beta-MnS (F-43m): calculated and measured properties

Density. Experiment gives 3.3 g/cm³ (β, cubic, 298 K), 3.265 g/cm³ (cubic, F-43m, theoretical (X-ray) density), 3.289 g/cm³ (β) and 3.27 g/cm³ (β, red, cubic). Calculations give 3.38 g/cm³ with HSEsol, 3.4 g/cm³ with r2SCAN, 3.45 g/cm³ with r²SCAN+rVV10, 3.26 g/cm³ with HSE06, 3.32 g/cm³ with r²SCANh and 3.52 g/cm³ with PBE.

Néel temperature. In the lab it is 100 K and 110 K (β). Calculations give 135 K with r2SCAN, 146 K with r²SCAN linear response, Monte Carlo and 197 K with r²SCAN+rVV10 fit to orders, Monte Carlo.

Volume. In the lab it is 21.95 Å³/atom (diffraction). Calculations give 20.49 Å³/atom with rVV10, 20.53 Å³/atom with PBE, 21.27 Å³/atom with r2SCAN, 20.64 Å³/atom with revTPSS, 21.08 Å³/atom with MS2, 19.4 Å³/atom with AM05, 22.14 Å³/atom with HSE06, 14.42 Å³/atom with LDA, 20.96 Å³/atom with r²SCAN+rVV10, 19.16 Å³/atom with PBEsol, 20.4 Å³/atom with optB88-vdW, 22.11 Å³/atom with PBE0, 21.77 Å³/atom with r²SCANh and 20.85 Å³/atom with r²SCAN+D3.

Lattice constant a. In the lab it is 5.6 Å (β, cF8). Calculations give 5.616 Å with HSE06, 5.631 Å with LAK, 5.504 Å with r²SCAN+D3, 5.515 Å with r²SCAN+rVV10, 5.524 Å with MS2, 5.425 Å with OFR2, 5.351 Å with PBEsol, 5.669 Å with B3LYP, 5.522 Å with SCAN, 5.694 Å with PBE+U, 5.408 Å with vdW-DF-cx, 5.613 Å with PBE0, 5.464 Å with optB88-vdW and 5.374 Å with AM05.

Formation energy. In the lab it is -47.6 kcal/mol, or -1.03 eV/atom (formation enthalpy, β, sphalerite, 298 K). Calculations give -1.148 eV/atom with r²SCAN+D4, -0.602 eV/atom with revTPSS, -1.21 eV/atom with HSE06, -0.847 eV/atom with vdW-DF2, -0.509 eV/atom with PBEsol, -0.679 eV/atom with revPBE, -0.631 eV/atom with PBE, -0.819 eV/atom with BEEF-vdW, -1.12 eV/atom with r2SCAN, -1.226 eV/atom with PBE0, -0.372 eV/atom with LDA, -0.763 eV/atom with BLYP, -1.371 eV/atom with r²SCAN0 and -1.3 eV/atom with B3LYP.

Curie-Weiss temperature. Experiment gives -982 K (β) and -980 K (ZnS type (zincblende)). Calculations give -1111 K with r²SCAN linear response, -1455 K with r²SCAN+rVV10 fit to orders and -1050 K with r2SCAN.